* thallium niobate (TlNbO$_{3}$) (P4mm): DFT-HSE06 theoretical smallest direct band-gap energy E$_{g}$,dir 1.59 eV
* Na$_{4}$Li$_{3}$Mo$_{3}$O$_{12}$Cl (P$\bar{4}$3n): r2SCAN, for one domain at 0 K abs(d$_{33}$) 0.0 pC/N
* TiCuSn (P6$_{3}$mc): PBEsol with the coupling to phonons Sommerfeld coefficient 4.39 mJ/(mol K²)
* Ag2YBiS4 (R-3m), temperature: 300, doping: 20: a constant relaxation time in r2SCAN with spin-orbit coupling thermopower at 300 K for electron doping of 10²⁰ cm⁻³ within the constant scattering time approximation -48 μV K⁻¹, S (p-type, 10²⁰ cm⁻³, 300 K, constant τ) 296 μV K⁻¹
* Cs$_{3}$HfTe$_{3}$I (P6$_{3}$): r2SCAN+rVV10 wavenumber of the softest optical phonon 7 cm^-1, ω$_{max}$(Γ) with LO–TO splitting 170 cm^-1
* lanthanum nickel manganite (La$_{2}$NiMnO$_{6}$) (I4/m): r2SCAN+U m*$_{DOS}$,e 1.23 m_e, smallest vertical gap to the next band up among states near the conduction band edge 1.34 eV, electron effective mass in the lightest direction 0.90 m_e, effective electron mass m$_{n}$* in the direction of largest mass 1.33 m_e, energy separation to the next conduction band at the CBM 1.59 eV, DOS effective mass m$_{d}$* for holes 2.97 m_e
* Rb$_{2}$CuTaSe$_{4}$ (Fddd): DFT-HSE06 theoretical smallest direct band-gap energy E$_{g}$,dir 3.07 eV
* bismuth oxyiodide (BiOI) (I4/mmm): r2SCAN+rVV10 minimum optical phonon frequency at q = 0 46 cm^-1, ω$_{max}$(Γ) with LO–TO splitting 499 cm^-1, mean infrared-active phonon frequency 51 cm^-1
* LiCu$_{3}$Ti$_{5}$O$_{6}$ (I4mm): DFT-r2SCAN ΔE$_{f}$ -2.09 eV/atom
* Li2CrMoO4 (Imma): r2SCAN+U volume 9.5 Å³/atom
* Li$_{2}$Tm$_{2}$Ag$_{4}$Zn (C2/m): a learned potential, quasi-harmonic to first order, on a structure that the potential relaxed and DFT didn't direction-averaged linear CTE at 300 K (MLIP) 20.2 ppm/°C, thermodynamic Grüneisen parameter at 300 K computed with a machine-learned interatomic potential 1.86, α$_{V}$ K$_{T}$ (300 K, ML potential) 3.93 MPa/K
* Cs2LiNbO4 (Cmc21): DFT-r2SCAN dn_avg/dP 17.60 10⁻³ per GPa, max. stress optical coefficient (SOC) 10.92 per TPa, largest longitudinal-mode acousto-optic figure of merit 13.76 10⁻¹⁵ s³/kg, highest value of the Brillouin figure n⁷p²/(ρv) 182.5 10⁻⁹ m² s/kg
* Hg$_{3}$I (I4$_{1}$/amd), NM calculation: r2SCAN+rVV10 volume 29.9 Å³/atom
* TlGe$_{2}$I$_{5}$ (I4/mcm): r2SCAN+rVV10 ΔE$_{f}$ -0.36 eV/atom
* thorium dioxide (ThO$_{2}$) (P$\bar{3}$m1): DFT-HSE06 theoretical VBM–CBM gap 5.74 eV [observed: ThO2 (fluorite (cubic), Fm-3m): band gap 5.4 eV (single crystal, spectroscopic ellipsometry)]
* Li3BiBrCl5 (P1): DFT-r2SCAN volume 23.0 Å³/atom